Calculated properties

Within DFT-LDA, RbMgTeI (space group P3m1) is found to have a formation enthalpy of -1.2 eV/atom. Ca₃Sr₃GeO₈ (space group C2/m) (-3% (001) biaxial strain) was studied in DFT (PBEsol), where its lowest zone-centre optic mode frequency (negative when imaginary) equals 73.05 cm^-1, its ⟨ε∞⟩ equals 3.707 and its directionally averaged long-wavelength refractive index equals 1.925. Within DFT (PBEsol), ZrSiO₄ (space group P4/nbm) is found to have a formation enthalpy of -3.1 eV/atom. When ZrSiO4 (zircon, I41/amd) is measured, the formation enthalpy is -2033.4 kJ/mol (298 K). CuPd₃Ca₂ (space group R3̄m) was studied in DFT-LDA, where its atomic volume equals 17 Å^3/atom. Within HSE06 hybrid DFT, TiYC (space group P4/nmm) (at the lattice parameters of YTiO) is found to have a theoretical band-gap energy of 0.0 eV. Within MACE-MPA-0 (machine-learned potential), SnHg₂CdTe₄ (space group I4̄) (remark: doubtful: the cell is unstable against strain in DFT) is found to have a C11 of 40.60 GPa, a C12 of 33.03 GPa, a C13 of 32.39 GPa, a C33 of 40.02 GPa and a C44 of -8.86 GPa. Within HSE06 hybrid DFT, AuLa₃N₃ (space group P4/mmm) is found to have a theoretical band-gap energy of 0.0 eV. GaIn₄Sb₅ (space group I4̄) was studied in r2SCAN meta-GGA, where its atomic volume equals 34 Å^3/atom. Ca₂BaAs₂ (space group P3̄m1) was studied in DFT (PBEsol), where its formation enthalpy equals -1.2 eV/atom. GaCd₂AgTe₄ (space group I4̄2m) (+0.5% (001) biaxial strain) was studied in PET-OMAD-S (machine-learned potential), where its E_strained − E_unstrained equals 0.230 meV/atom and its mean biaxial stress (tension positive) equals 0.227 GPa. MnBaGe (space group P4/nmm) (-1% (100) biaxial strain) was studied in DFT (PBEsol), where its density of states within about 0.2 eV of the Fermi energy equals 0.838 states/eV per atom, its spin polarization near the Fermi level equals -40.15 %, its maximum site-projected spin moment equals 2.346 μB, its E_strained − E_unstrained equals 1.008 meV/atom and its mean biaxial stress (tension positive) equals -0.547 GPa. In experiments on unstrained MnBaGe (P4/nmm), the ordered moment is 3.7 μB (powder, for Mn, neutron diffraction). Within mTASK, In₅P₄As (space group I4̄m2) is found to have an effective mass of electrons of 0.09 m_e. Cd₃Be₂STe₄ (space group Imm2) (at p = 4 GPa) was studied in r2SCAN meta-GGA, where its static dielectric constant ε0 equals 10. Zr₂HfBa₃O₉ (space group P3̄m1) (+3.38% [0001]/[112̄0] shear strain) was studied in HSE06 hybrid DFT (remark: without LO-TO splitting), where its highest-frequency Γ mode without LO–TO splitting equals 802 cm^-1. GaCd₂LiTe₄ (space group I4̄2m) was studied in DFT (PBEsol), where its C13 equals 29.54 GPa, its C33 equals 45.58 GPa, its C44 equals 19.31 GPa, its polycrystalline Poisson's ratio ν (Hill average) equals 0.328, its longitudinal acoustic velocity (polycrystalline average) equals 3.137 km s⁻¹ and its transverse elastic wave velocity in the polycrystal equals 1.589 km s⁻¹. VGaO₄ (space group Cmcm) (at the lattice parameters of AlVO₄) was studied in PBEsol+DMFT, where its largest long-lived d-shell local moment in the paramagnetic state equals 0.000 μB and its largest instantaneous d-shell moment m_inst equals 1.474 μB. zincblende MgSe was studied in r2SCAN meta-GGA, where its theoretical band-gap energy equals 3.3 eV. In the lab, MgSe (F-43m) shows a band gap of 4.0 eV (zincblende). Ag2Bi2SeTe3 (space group C2/m) was studied in DFT (PBEsol), where its theoretical band-gap energy equals 0.0 eV. B₅PAsSb₃ (space group R3m) (+0.75% (101̄0) biaxial strain) was studied in B3LYP, where its theoretical lowest direct bandgap equals 2.250 eV. Ba3Ca5Cd2 (space group P1) was studied in r2SCAN meta-GGA, where its mean nearest-neighbour (NN) distance of barium for a coordination number of 2 equals 3.562 Å. Within r2SCAN meta-GGA, Sr5OSe4 (space group I4/mmm) (at 1 GPa) is found to have a theoretical lowest direct bandgap of 2.301 eV. Within PET-MAD-S 1.6 (machine-learned potential), Zr2AgGa (space group Pmm2) (remark: doubtful; without LO-TO splitting) is found to have a highest-frequency Γ mode without LO–TO splitting of 214 cm^-1. Within r2SCAN+SOC, Ag3Zn (space group P63/mmc) is found to have a density of states within about 0.2 eV of the Fermi energy of 0.242 states/eV per atom. Within MACE-MPA-0 (machine-learned potential), B₂AsN (space group P4̄m2) (+1% (001) biaxial strain) (remark: doubtful: it relaxed to a cell whose proportions differ from the given one's by over 8%) is found to have an E_strained − E_unstrained of 1.460 meV/atom and a mean biaxial stress (tension positive) of 2.436 GPa.